Simulation summary

rhombohedral Ca4Se3Cl2 (space group R-3m) / r²SCAN+rVV10 / volume 26.2 A^3/atom
Fe2Ge3O8 (space group C2/m) / r²SCAN+U / formation energy from the elements -1.77 eV atom⁻¹
Zr9O2N4 (space group P-3c1) / r²SCAN / calculated density 6.97 g/cc / decomposition energy ΔEd (compound minus competing phases) 29 meV atom⁻¹ / cohesive energy of the solid 6.90 eV atom⁻¹ / density of states at the Fermi level 0.37 per eV per atom
rhombohedral AlGeTe3 (space group R-3) / r²SCAN+rVV10 / calculated density 5.43 g/cc / decomposition energy ΔEd (compound minus competing phases) -6 meV atom⁻¹ / cohesive energy of the solid 3.36 eV atom⁻¹
orthorhombic Sr2OCN2 (space group Pnma) / r²SCAN / incompressibility 57 GPa
LaCuSi (space group P63/mmc) / r²SCAN / volume 21.5 A^3/atom; vs measured: volume 21.41 Å³/atom (diffraction)
orthorhombic Ga3Ni2Eu (space group Cmcm) / r²SCAN / highest magnetic moment on any atom 6.81 μ_B / saturation magnetisation μ_0M_s 0.00 T / magnitude of the spin polarisation P at the Fermi energy 0.00 % / energy gain of the FM state over the most stable alternative spin configuration -6 meV per magnetic atom
monoclinic V2O3, gap: own, wavelength: 589, thickness: 500 / r²SCAN+U with independent particles and r²SCAN+U's gap, where absorption reaches 1 per μm (remark: by direct transitions alone, 0.10 eV above the indirect gap) / optical absorption edge taken at α = 1 μm⁻¹ 0.87 eV
orthorhombic Ga2TaHf3 (space group Fmm2) / r²SCAN / formation energy from the elements -0.44 eV atom⁻¹
tetragonal FeSbO4 (space group I4_1md), (100)-oriented surface / r²SCAN / surface energy σ 1.10 J m-2
orthorhombic Hg4Te3Se (space group Pmn2_1), (230)-oriented surface / r²SCAN+rVV10 / surface energy σ 0.23 J m-2
cubic K3OBr (space group Pm-3m) / r²SCAN / modulus of rigidity 14 GPa / elastic modulus 36 GPa
orthorhombic CdCa2As2 (space group Cmc2_1) / HSE06+D3 / formation energy from the elements -1.10 eV atom⁻¹
tetragonal Be2SiC2 (space group P-4m2) / r²SCAN / modulus of rigidity 232 GPa / elastic modulus 513 GPa
hexagonal Al3Ca2Si (space group P6/mmm) / r²SCAN / net magnetization 0.00 μ_B/atom
monoclinic Ni5O6 (space group C2/m) / r²SCAN / formation energy from the elements -1.10 eV atom⁻¹
L12 CuNi3 / r²SCAN / incompressibility 206 GPa
Ti5Si2C3 MAX phase, (01-18)-oriented surface / r²SCAN / work function Φ 3.44 eV
hexagonal SnZnGd (space group P6_3/mmc) / r²SCAN / calculated density 8.01 g/cc / cohesive energy of the solid 3.51 eV atom⁻¹ / density of states at the Fermi level 0.498 per eV per atom
hexagonal Sn3Zr5 (space group P6_3/mcm) / GGA-PBEsol / volume 22.1 A^3/atom
orthorhombic CeNa6O5 (space group Cmcm) / r²SCAN / volume 14.2 A^3/atom
orthorhombic IrY3O (space group Cmcm) / r²SCAN / modulus of rigidity 40.9 GPa / elastic modulus 108 GPa
orthorhombic CuFeO5P (space group Pnma) / r²SCAN / formation energy from the elements -1.79 eV atom⁻¹
SrSiO3 (space group Pm-3m) / the RPA on formation and cohesion (on r²SCAN's orbitals) / random-phase-approximation (RPA) formation energy -3.06 eV atom⁻¹ / E_coh (RPA) 5.73 eV atom⁻¹; vs measured: SrSiO3 (C2/c): formation enthalpy -1633.9 kJ/mol (298 K)